First-principles data

| formula | symmetry | system | functional | remark | result | lab value |
|---|---|---|---|---|---|---|
| trigonal CdY2Se4 | P3m1 | P3m1 chemical order, 25% hetero-pairs | PBEsol | - | cell volume per atom 32.5 Å³ per atom | - |
| Ni3Fe | R-3m | +2% uniaxial strain along [11-20] | LAK | - | N(E) within ~0.2 eV of EF 0.814 states/eV per atom; mean Fermi speed 3.904 10⁵ m/s; spin polarization near the Fermi level -69.58 %; largest on-site spin moment 2.882 Bohr magnetons | unstrained Ni3Fe (Cu3Au type, Pm-3m): ordered moment 2.99 μB (for Fe, ordered state) |
| tetragonal NiRuFe2 | P4/mmm | - | PBE | not the ground state; doubtful | formation energy per atom 0.13 eV/atom | - |
| trigonal Si2CGe | P3m1 | -3.6% [0001] uniaxial strain | LAK | - | cell volume per atom 15.3 Å³ per atom | - |
| rhombohedral CdPbSSe | R3m | (0001) biaxial strain, ε∥ = +3%, ε⊥ = 0 | LAK | - | hole eff. mass (directional harmonic avg.) 0.650 mₑ | - |
| Ba3Mg2Bi3 | P-4m2 | - | PET-OMAD-S (machine-learned potential) | - | cell volume per atom 37.8 Å³ per atom | - |
| rhombohedral CuCsF2 | R-3m | - | LDA | - | theoretical Eg 0.63 eV | - |
| hcp cobalt metal | - | at 15 GPa | MEAM (force field) | - | cell volume per atom 10.3 Å³ per atom | Co (P63/mmc) at ambient pressure: volume 11.07 Å³/atom (diffraction) |
| monoclinic Bi3SbSe3Te3 | Pm | - | HSE03 | - | theoretical Eg 0.61 eV | - |
| Zr2Ir | I4/mcm | - | r²SCAN | - | formation energy per atom -0.76 eV/atom | - |
| tetragonal ordered Sc0.5Ga0.5N | P4/mmm | -2.4% [100] uniaxial strain, lateral dimensions fixed | LDA | - | E(ε) − E(0) 8.695 meV per atom; uniaxial stress σ (positive in tension) -11.73 GPa | - |
| tetragonal Sn2Ti | I4/mcm | - | PET-OMat-S (machine-learned potential) | - | formation energy per atom -0.23 eV/atom | - |
| orthorhombic zirconium orthogermanate | Pmn21 | - | PBEsol | - | cell volume per atom 11.1 Å³ per atom | ZrGeO4 (I41/a): volume 10.41 Å³/atom (diffraction) |
| TaNb3N4 | Pmmm | - | MACE-MPA-0 (machine-learned potential) | - | lowest ω_opt(Γ) (< 0 if imaginary) -162.5 1/cm | - |
| NiAs-type manganese monoselenide | P63/mmc | (0001) biaxial strain, ε∥ = +2%, ε⊥ = 0 | PBE | without LO-TO splitting | highest phonon wavenumber at q = 0 (without LO–TO splitting) 186 1/cm | - |
| orthorhombic NiCoGeSi | Pmm2 | -3% (100) biaxial strain | PBEsol | - | cell volume per atom 11.7 Å³ per atom | - |